Computed values

gallium(III) nitride (GaN) (space group No. 136) | AM05 | average volume per atom: 12 Å^3/atom [measured: GaN (P63mc): volume 11.52 Å³/atom (diffraction)]
B₄As₃P (space group No. 215) | PET-OMAD-S (machine-learned potential) | average volume per atom: 13 Å^3/atom
palladium selenide Pd₃Se₂ (space group No. 155), at 5 GPa | MACE-MPA-0 (machine-learned potential) | average volume per atom: 18 Å^3/atom
FrFeF6 (space group R-3m) | LDA | average volume per atom: 16 Å^3/atom
Ca₃MgPBiI₂ (space group No. 6) | PET-MAD-S 1.6+D3(BJ) (machine-learned potential) | average volume per atom: 31 Å^3/atom
Nb-W-Ni-Al compound Nb₃WNi₂Al₆ (space group No. 160) | PBEsol | average volume per atom: 14 Å^3/atom
La-Cu-Ga compound LaCu₂Ga₃ (space group No. 191) | BLYP | average volume per atom: 19 Å^3/atom
Ga2GeSe (space group I-42d) | MS-PBEl | average volume per atom: 24 Å^3/atom
Nb-Rh-Sn compound NbRh₂Sn (space group No. 139) | PET-OMat-S (machine-learned potential) | average volume per atom: 16 Å^3/atom
hafnium cobalt copper germanide Hf₂CoCuGe₂ (space group No. 156) | r2SCAN-L | average volume per atom: 16 Å^3/atom
cubic rubidium tantalate | PBEsol+SOC | average volume per atom: 13 Å^3/atom [measured: RbTaO3 (C2/m): volume 16.53 Å³/atom (diffraction)]
platinum germanide Pt₅Ge (space group No. 2) | r²SCAN | average volume per atom: 15 Å^3/atom
Ba-Zr-Ag compound BaZrAg (space group No. 129) | r2SCAN+SOC | average volume per atom: 31 Å^3/atom
AlB₄N₅ (space group No. 82) | PET-MAD-S 1.6 (machine-learned potential) | average volume per atom: 7 Å^3/atom
Ta-Ag compound TaAg₃ (space group No. 187) | r²SCAN | average volume per atom: 17 Å^3/atom
yttrium rhodium germanide Y₂Rh₃Ge (space group No. 166) | optB88-vdW | average volume per atom: 18 Å^3/atom
Rb₂SeI₄ (space group No. 139) | HSE06 | average volume per atom: 49 Å^3/atom
Mg-Zr-Zn compound Mg₂ZrZn₆ (space group No. 191) | r²SCAN | average volume per atom: 17 Å^3/atom
Ti₂AlC MAX phase (space group No. 194) | HISS | average volume per atom: 14 Å^3/atom
gallium monoxide (GaO) (space group No. 186) | SCAN | average volume per atom: 13 Å^3/atom
Th₂N₂Se (space group No. 164) | r²SCAN | average volume per atom: 20 Å^3/atom
hafnium iridium carbide Hf₂Ir₆C (space group No. 225) | r²SCAN | average volume per atom: 14 Å^3/atom
Ba2OPo (space group P4/nmm) | HSE06 | average volume per atom: 33 Å^3/atom
rubidium magnesium iodide Rb₂MgI₄ (space group No. 139) | LDA | average volume per atom: 41 Å^3/atom
SrRuRhP2 (space group I-4m2) | r²SCAN | average volume per atom: 19 Å^3/atom
Pt-Ag compound PtAg₅ (space group No. 187) | r²SCAN | average volume per atom: 17 Å^3/atom
TiNiGe (space group Pnma), -1% uniaxial strain along [010] | PBEsol | average volume per atom: 13 Å^3/atom
In5N2As3 (space group Imm2) | PET-MAD-S 1.6 (machine-learned potential) | average volume per atom: 22 Å^3/atom
V-Ag-Pd compound V₂AgPd₅ (space group No. 139) | SevenNet-l3i5 (machine-learned potential) (remark: not the ground state) | average volume per atom: 15 Å^3/atom
TiNbRu3Ga (space group Amm2), +1.5% uniaxial strain along [001] | r²SCAN | average volume per atom: 15 Å^3/atom
InGa₂BAs₂P₂ (space group No. 8) | r2SCAN+D3(BJ)-ATM+SOC | average volume per atom: 20 Å^3/atom
Ti-Zn compound Ti₄Zn (space group No. 139), under biaxial strain of +2.4% in the (100) plane | MACE-MPA-0 (machine-learned potential) | average volume per atom: 17 Å^3/atom